Calculated properties

According to mTASK, Dy4GaSbS9 (space group Aea2, No. 41) (on the r2SCAN structure) (remark: 4f levels left out) has a calculated VBM–CBM gap of 3.50 eV. In experiments on it, the band gap is 2.58 eV (orthorhombic). At the SCAN level, Magnéli phase V5O9 shows a calculated VBM–CBM gap of 0.00 eV. When V5O9 (P-1) is measured, the band gap is 0.2 eV. At the HSE06, corrected for spin-orbit coupling level, K2Hg(CN)4 (space group Fd-3m) shows a calculated VBM–CBM gap of 7.45 eV. According to B3LYP, Ba3Bi2TeO9 (space group P-3c1, No. 165) has a calculated VBM–CBM gap of 3.68 eV. According to DD-RSH-CAM, CoP2 (space group P2_1/c, No. 14) (on the r2SCAN structure) has a calculated VBM–CBM gap of 0.14 eV. Experiment gives it a band gap of 0.34 eV (powder, temperature dependence of resistivity). At the B3LYP level, rock-salt YN (space group Fm-3m) shows a calculated VBM–CBM gap of 1.61 eV. As measured, it has a band gap of 1.5 eV. At the HSE06 with spin-orbit coupling level, PbCu2O2 (space group C2/c, No. 15) (on the r2SCAN structure) shows a calculated VBM–CBM gap of 1.47 eV. As measured, it has a band gap of 1.7 eV (powder, optical measurement). At the B3LYP level, Tl4CdI6 (space group P4/mnc, No. 128) (remark: it relaxed far from the starting structure) shows a calculated VBM–CBM gap of 3.54 eV. Measurements on Tl4CdI6 (P4/mnc) find a band gap of 2.8 eV. At the mBJ level, BaSnS2 (space group P2_1/c, No. 14) (on the r2SCAN+rVV10 structure) shows a calculated VBM–CBM gap of 2.25 eV. In experiments on it, the band gap is 2.4 eV (monoclinic). At the HSE06+D3 level, KEuPSe4 (space group P2_1/m, No. 11) shows a calculated VBM–CBM gap of 1.85 eV. Experimentally, it has a band gap of 1.88 eV. At the PBEsol-1/2 level, Pr2Te4O11 (space group C2/c) (on the r2SCAN structure) (remark: 4f levels left out) shows a calculated VBM–CBM gap of 4.58 eV. At the PBE0 level, Ag5IO6 (space group R-3c) shows a calculated VBM–CBM gap of 1.82 eV. In experiments on Ag5IO6 (R-3c), the band gap is 1.4 eV (optical). At the HSE06+D3 level, LiSrAlF6 (space group P-31c) shows a calculated VBM–CBM gap of 9.86 eV. Experiment gives LiSrAlF6 (P-31c) an optical gap of 10.4 eV (optical absorption edge). At the vdW-DF3-opt2 level, Sr4V2O4(Se2O5)(SeO3)4 (space group Fdd2) shows a calculated VBM–CBM gap of 2.62 eV. In experiments on Sr4V2O4(Se2O5)(SeO3)4 (Fdd2), the band gap is 2.66 eV (powder, UV-vis diffuse reflectance). At the r²SCAN0 level, AuCl3 (space group P21/c) shows a calculated VBM–CBM gap of 3.50 eV. At the r²SCAN's gap plus its shift to 300 K, by r²SCAN's harmonic phonons, and in part a learned potential's expansion of a structure that it relaxed and DFT didn't level, scheelite-type CaMoO4 (space group I41/a) (on the r2SCAN structure) shows a calculated VBM–CBM gap of 3.04 eV. Experiment gives it a band gap of 3.79 eV (tetragonal scheelite, powder, UV-vis diffuse reflectance). At the QSGW level, LiGaSe2 (space group Pna21) (on the r2SCAN structure) shows a calculated VBM–CBM gap of 4.33 eV. As measured, LiGaSe2 (Pna21) has a band gap of 3.65 eV (single crystal, 298 K). At the SCAN level, Li2B4O7 (space group I4_1cd, No. 110) shows a calculated VBM–CBM gap of 6.57 eV. Measurements on it find an optical gap of 7.3 eV (absorption edge). At the an optimally tuned hybrid with spin-orbit coupling level, chalcopyrite AgAlSe2 (space group I-42d, No. 122) (on the r2SCAN structure) shows a calculated VBM–CBM gap of 2.89 eV. Experiment gives AgAlSe2 (I-42d) a band gap of 2.55 eV (chalcopyrite). According to QSGW with the vertex, K2Au2SnS4 (space group P-1) (on the r2SCAN+rVV10 structure) has a calculated VBM–CBM gap of 3.49 eV. In the lab, it shows a band gap of 2.75 eV (triclinic). At the optB88-vdW level, cubic BaSnO3 shows a calculated VBM–CBM gap of 0.60 eV. Experimentally, it has a band gap of 3.1 eV (perovskite). At the r²SCAN+D4 level, Th2Se5 (space group Pbcn, No. 60) shows a calculated VBM–CBM gap of 1.01 eV. At the DFT-HSE06 level, rock-salt RbI (space group Fm-3m) (on the r2SCAN+rVV10 structure) shows a calculated VBM–CBM gap of 4.90 eV. When RbI (Fm-3m) is measured, the optical gap is 5.7 eV (lowest absorption peak). At the PBE0 level, LuN (space group Fm-3m, No. 225) (on the r2SCAN structure) shows a calculated VBM–CBM gap of 1.49 eV. Experiment gives LuN (Fm-3m) a band gap of 1.6 eV (rock-salt). According to HSEsol, BaLa2ZnO5 (space group I4/mcm) has a calculated VBM–CBM gap of 4.54 eV. Experiment gives it an optical gap of 4.7 eV (roughly, from a Tauc plot for an indirect gap, at an unstated temperature, by diffuse reflectance, on a powder). According to r²SCAN0, ZnAl2O4 spinel (on the r2SCAN structure) has a calculated VBM–CBM gap of 7.18 eV. According to LC-ωPBE, RbCu2VS4 (space group Ama2, No. 40) (on the r2SCAN structure) has a calculated VBM–CBM gap of 6.87 eV. Experiment gives it a band gap of 1.45 eV (optical measurement). According to revPBE, ReCl3 (space group R-3m, No. 166) (remark: it relaxed far from the starting structure) has a calculated VBM–CBM gap of 1.16 eV. According to r²SCAN+rVV10, Li2ZrF6 (space group P-31m, No. 162) has a calculated VBM–CBM gap of 7.49 eV. According to HSE06+D3, Li2In2SiSe6 (space group Cc, No. 9) has a calculated VBM–CBM gap of 2.43 eV. Measurements on it find a band gap of 2.54 eV (powder). At the HSEsol level, Li2SiO3 (space group Cmc2_1, No. 36) shows a calculated VBM–CBM gap of 7.17 eV. According to RPBE, B1 YbTe has a calculated VBM–CBM gap of 0.00 eV. Measurements on it find a band gap of 1.8 eV (rock salt).